crystal, space group, system, method, remark, top zone-centre optical mode [cm-1], measured
NiCo2Pt, P4/mmm, -, HSE, without LO-TO splitting, 247, -
CsRbGeCl4, I4mm, uniaxial [110] strain of +2%, PET-MAD-S 1.6 (machine-learned potential), without LO-TO splitting, 203, -
BaTiN2, P4/nmm, -, r²SCAN, without LO-TO splitting, 798, -
AgGaTe2, R3m, on the lattice of AgInTe2, GGA-PBEsol, without LO-TO splitting, 192, -
LiAl2, Fm-3m, -, SOGGA, without LO-TO splitting, 489, -
Ga5Al2PAs6, R3m, -, PET-OMAD-S+D3(BJ) (machine-learned potential), without LO-TO splitting, 382, -
Sn3P4, P-43m, -, GGA-PBEsol, without LO-TO splitting, 307, -
CuInGeS4, I-4, at the lattice parameters of CuInSiS4, r²SCAN, without LO-TO splitting, 395, -
Hg4Se3Te, Cm, -, GGA-PBEsol, without LO-TO splitting, 168, -
MgTi5, P-6m2, -, HSE, without LO-TO splitting, 286, -
Mg2Cd3Se5, R-3m, "[1-100], [11-20] shear strain component = +3.6%", HSE, without LO-TO splitting, 301, -
1T-HfSe2, P-3m1, -, PET-OMAD-S+D3(BJ) (machine-learned potential), without LO-TO splitting, 224, -
gamma′-Ni3Al, -, "+3.6% biaxial strain in (110), no Poisson relaxation", HSE, without LO-TO splitting, 302, -
Sc4TiVNi6, C2/m, -, HSE, without LO-TO splitting, 279, -
KRb3Sr4Bi4, I4mm, +1.2% (001) biaxial strain, r²SCAN, without LO-TO splitting, 143, -
Ga4AlSb4As, I-4m2, -, LDA, without LO-TO splitting, 345, -
Zr2In, I4/mmm, -, GGA-PBEsol, without LO-TO splitting, 178, -
Zn2Cd4SeTe5, P3m1, +1.5% (0001) biaxial strain, Stillinger-Weber (force field), without LO-TO splitting, 282, -
AuMgBi, P3m1, -, PET-OMat-S (machine-learned potential), without LO-TO splitting, 216, -
Al2PAsO8, Cmmm, "[001], [100] shear strain component = +2.4%", PET-MAD-S 1.6 (machine-learned potential), without LO-TO splitting, 886, -
SiSbH, P3m1, -, rev-vdW-DF2, without LO-TO splitting, 2073, -
cinnabar-phase CdTe, -, "uniaxial ε_[1-100] = +1%, ε⊥ = 0", PET-MAD-S 1.6+D3(BJ) (machine-learned potential), without LO-TO splitting, 163, unstrained CdTe (F-43m): highest zone-centre phonon 141 cm⁻¹ (Raman scattering)
SrP3, C2/m, -, r²SCAN, without LO-TO splitting, 455, -
Y3PdZn2, P-3m1, -, HSE, without LO-TO splitting, 170, -